Calculations on Ga$_{5}$P$_{2}$As$_{2}$Sb (space group R3m, no. 160) (-1.5% biaxial strain in the (0001) plane) with optB88-vdW yield a calculated E$_{gap}$ of 0.00 eV.
Calculations on Ca$_{2}$CuS$_{3}$ (space group P$\bar{6}$, no. 174) with PBE yield a magnetic moment of 0.16 μB per atom.
Experiment gives CaZrO3 (Pm-3m) at ambient pressure a volume of 12.99 Å³/atom (diffraction). With LDA, we obtain for cubic perovskite CaZrO$_{3}$ (at 1.5 GPa) a mean atomic volume of 13.2 Å³/atom.
Calculations on ordered Hf$_{0.6}$Zr$_{0.4}$O$_{2}$ (space group I4/mmm, no. 139) with MACE-MPA-0 (machine-learned potential) (remark: without LO-TO splitting) yield a top zone-centre optical mode of 692 cm-1.
With LDA, we obtain for L12 Pd3Au (space group Pm-3m) a lowest zone-centre optic mode frequency (negative when imaginary) of 138.0 cm-1.
Calculations on K$_{2}$TiWO$_{6}$ (space group Amm2, no. 38) with PBEsol yield a formation enthalpy of -2.44 eV atom⁻¹.
As measured, unstrained AlTaO4 (Pbcn) has a volume of 10.06 Å³/atom (diffraction). Calculations on alumotantite (AlTaO$_{4}$) (-1% biaxial strain in the (100) plane) with PET-OMat-S (machine-learned potential) yield a mean atomic volume of 10.2 Å³/atom.
Calculations on Zn$_{2}$GeSiN$_{4}$ (space group Pc, no. 7) (+1% biaxial strain in the (100) plane) with HSE06@PBE yield a calculated lowest direct bandgap of 3.806 eV.
Calculations on Ga$_{2}$InP$_{3}$ (space group P3m1, no. 156) (-2.25% biaxial strain in the (0001) plane, other dimensions held) with HSE06@PBE yield a calculated lowest direct bandgap of 1.988 eV.
With r²SCAN+rVV10, we obtain for GeSc$_{4}$Te$_{7}$ (space group P$\bar{3}$m1, no. 164) a calculated lowest direct bandgap of 1.174 eV.
With LDA, we obtain for Ag$_{2}$In$_{2}$SSe$_{3}$ (space group C2, no. 5) (-0.75% uniaxial strain along [100]) a cell length a of 12.91 angstrom, a b of 5.976 angstrom, a c of 5.913 angstrom, a density of 5.813 g/cc, an average nearest-neighbor distance ⟨d$_{NN}$⟩ of 2.502 angstrom and a minimum first-shell coordination distance d$_{min}$ of S of 2.445 angstrom.
Calculations on a sheet of W$_{3}$S$_{5}$Se (+2.25% uniaxial strain along a shortest lattice vector, other dimensions held) with PBEsol (remark: doubtful) yield a conduction band minimum below the vacuum level of 3.80 eV.
Calculations on Mg$_{3}$SeTe$_{2}$ (space group P3m1, no. 156) with LDA yield a bulk modulus B$_{0}$ of 42 GPa.
Calculations on Tm$_{2}$RuCo$_{2}$Si$_{5}$ (space group Ibam, no. 72) with PBE (remark: 4f levels left out) yield a calculated E$_{CBM}$ − E$_{VBM}$ over the mesh k-points only (may exceed the true E$_{g}$, taken as 0 if below 0.1 eV) of 0.00 eV.
Calculations on PdPt$_{2}$Ni (space group Pmmm, no. 47) (-2.4% uniaxial strain along [010]) with PBE yield a mean atomic volume of 14.4 Å³/atom.
Calculations on Co$_{3}$O$_{4}$ (space group Fd$\bar{3}$m, no. 227) (-4.5% biaxial strain in the (001) plane) with PBE (remark: doubtful) yield a strain energy E$_{s}$ of 37.38 meV/atom.
Measurements on Mo3Si (Pm-3n) find a band gap of 0 eV (a metal, no gap). Calculations on Mo$_{3}$Si (space group Fm$\bar{3}$m, no. 225) with RPBE+SOC yield a calculated E$_{gap}$ of 0.00 eV.
Calculations on Sr3CaSe4 (space group Cmmm) with PET-OMAD-S+D3(BJ) (machine-learned potential) (remark: without LO-TO splitting) yield a top zone-centre optical mode of 206 cm-1.
Calculations on RbHg$_{2}$AsSe (space group I$\bar{4}$m2, no. 119) with PBEsol (remark: doubtful) yield a mean atomic volume of 33.6 Å³/atom.
With PBEsol, we obtain for RbOH (space group P21/m) (-0.75% biaxial strain in the (010) plane) a calculated E$_{gap}$ of 3.25 eV.
Measurements on InBr (Cmcm) at ambient pressure find a volume of 32.67 Å³/atom (diffraction). Calculations on InBr (space group Cmcm, no. 63) (at 1.5 GPa) with PET-MAD-S 1.6 (machine-learned potential) yield a mean atomic volume of 30.1 Å³/atom.
With r²SCAN, we obtain for Cs3Mg2MnF9 (space group P63/mmc) a magnetic moment of 0.33 μB per atom.
Calculations on CoPbH$_{3}$ (space group Cmcm, no. 63) (at 4 GPa) with vdW-DF yield a calculated E$_{gap}$ of 0.00 eV.
Measurements on In0.5Al0.5N (alloy, wurtzite, P63mc) find an optical gap of 2.56 eV (film, sputtered on sapphire, degenerate n-type 10^20-10^21 cm-3, Burstein-Moss shifted). Calculations on ordered In$_{0.5}$Al$_{0.5}$N (space group Pna2$_{1}$, no. 33) (+2% uniaxial strain along [010], other dimensions held) with GLLB-SC yield a calculated lowest direct bandgap of 2.739 eV.